First-principles data

crystal, symmetry, system, theory, remark, result, measured
TiRu₃Al₂ intermetallic, No. 65, -, r²SCAN, -, volume per atom 13.6 A^3/atom, -
Ti₄Mg₃ intermetallic, No. 191, cell parameters taken from Ti₄Al₃, LDA, -, N(E) within ~0.2 eV of EF 1.448 states/eV per atom, -
BaNi₃Li₂ intermetallic, No. 191, -, HSE12s, -, lowest Γ-point phonon frequency excluding acoustic modes (imaginary reported as negative) 28.71 cm-1, -
ordered Mg₀.₂₅Cd₀.₇₅S₀.₅Te₀.₅, No. 8, -, PBEsol, doubtful, static relative permittivity 10.3, -
beryllium mercury zinc sulfide (BeHgZnS₃), No. 44, biaxially strained by -0.75% in the (100) plane, r²SCAN, without LO-TO splitting, highest optical phonon frequency at Γ 543 cm-1, -
GaBP2, P-4m2, at 4 GPa, PBEsol, -, volume per atom 15.0 A^3/atom, -
ordered Ga₀.₆Al₀.₄P₀.₄Sb₀.₆, No. 160, -, PBEsol, -, lowest Γ-point phonon frequency excluding acoustic modes (imaginary reported as negative) 35.64 cm-1; direction-averaged lattice contribution to the thermal conductivity at 300 K 14.68 W/(m·K); lattice thermal conductivity perpendicular to the c axis at 300 K 17.43 W/(m·K); directionally averaged lattice thermal conductivity at 300 K without isotope scattering 14.92 W/(m·K), -
HfSiO₄, No. 109, -, PET-OMAD-S (machine-learned potential), doubtful: the cell and its end members may not have kept one structure, mixing enthalpy with respect to P42/mnm SiO₂ and P42/mnm HfO₂ 154.7 meV atom⁻¹, -
TiWIrAl₃ intermetallic, No. 38, -, PBEsol, -, longitudinal wave velocity of the polycrystalline aggregate 5.449 km/s; vt (polycrystal) 2.849 km/s; Debye temperature (elastic) 387.4 K, -
Sc4CSeS2, P2/m, -, r²SCAN, -, volume per atom 17.2 A^3/atom, -
Al₂BAs₃, No. 119, biaxially strained by +1.5% in the (001) plane, PBEsol, -, lowest Γ-point phonon frequency excluding acoustic modes (imaginary reported as negative) 82.46 cm-1; direction-averaged lattice contribution to the thermal conductivity at 300 K 34.76 W/(m·K); lattice thermal conductivity perpendicular to the c axis at 300 K 39.90 W/(m·K); directionally averaged lattice thermal conductivity at 300 K without isotope scattering 35.00 W/(m·K), -
ZrAuGa, F-43m, -0.75% uniaxial strain along [001], HSE06, -, computed minimum direct band gap 0.993 eV, -
ordered TaWS₃.₅Se₀.₅, No. 156, -, HSE12, -, computed band-gap energy 0.00 eV, -
InScGe2O7, C2, -, r²SCAN0, -, computed band-gap energy 5.90 eV, -
PtIrSi, P4/nmm, -, MACE-MPA-0 (machine-learned potential), -, formation energy -0.49 eV atom⁻¹, -
Ga₆P₂As₃Sb, No. 115, biaxially strained by +3% in the (001) plane, PBEsol, -, strain-induced change in total energy 13.72 meV atom⁻¹; average in-plane stress (σxx + σyy)/2 (tensile > 0) 3.113 GPa, -
Rh5Sn3, Cmmm, -, rev-vdW-DF2, doubtful: it includes the strain energy of another functional's geometry, formation energy -0.40 eV atom⁻¹, -
SrMg2H6, P-31m, -2.25% biaxial strain in the (11-20) plane, HSE06, -, volume per atom 12.7 A^3/atom, -
V₃W₅ intermetallic, No. 229, biaxially strained by +0.75% in the (110) plane, HSE06, -, N(E) within ~0.2 eV of EF 0.523 states/eV per atom; strain-induced change in total energy 1.563 meV atom⁻¹; average in-plane stress (σxx + σyy)/2 (tensile > 0) 1.996 GPa, -
B₇N₅P₂, No. 119, -, vdW-DF-cx, doubtful: it includes the strain energy of another functional's geometry, formation energy -0.89 eV atom⁻¹, -
Cd2SrBr6, P-62m, -, PET-MAD-S 1.6 (machine-learned potential), -, lowest Γ-point phonon frequency excluding acoustic modes (imaginary reported as negative) -90.57 cm-1, -
wurtzite BP, -, "ε_[11-20] = -0.8%, uniaxial", PBEsol, -, volume per atom 11.5 A^3/atom, unstrained BP (F-43m): volume 11.68 Å³/atom (diffraction)
W4V2CN5, P3m1, on the lattice of Nb4V2CN5, PBEsol, -, electrical resistivity at 300 K 28.4 micro-ohm cm, -
PtZnC₄N₄, No. 132, -, PBEsol, -, volume per atom 19.3 A^3/atom, -
PdSnSeS₂, No. 12, -, rVV10, -, formation energy -0.38 eV atom⁻¹, -
Hf2RuRh, Fm-3m, -, SG4, -, formation energy -0.79 eV atom⁻¹, -
W₂MoSi₂C₅, No. 156, -, PBEsol+SOC, -, N(E) within ~0.2 eV of EF 0.405 states/eV per atom, -
PbSi₄C₅, No. 156, -, r²SCAN, -, formation energy 0.17 eV atom⁻¹, -
yttrium hafnium nitride (Y₂HfN), No. 71, -, v2-sregTM, -, computed band-gap energy 0.00 eV, -
PdAu₄Sn intermetallic, No. 12, biaxially strained by +0.75% in the (010) plane, r²SCAN, -, N(E) within ~0.2 eV of EF 0.325 states/eV per atom; strain-induced change in total energy 0.584 meV atom⁻¹; average in-plane stress (σxx + σyy)/2 (tensile > 0) 0.687 GPa, -
ordered Mg₀.₈Zn₀.₂S, No. 119, -, PBE0, -, computed minimum direct band gap 4.835 eV, -
ordered In₀.₂₅Ga₀.₂₅Al₀.₅Sb, No. 25, -, MS1, -, hole eff. mass (directional harmonic avg.) 0.122 mₑ, -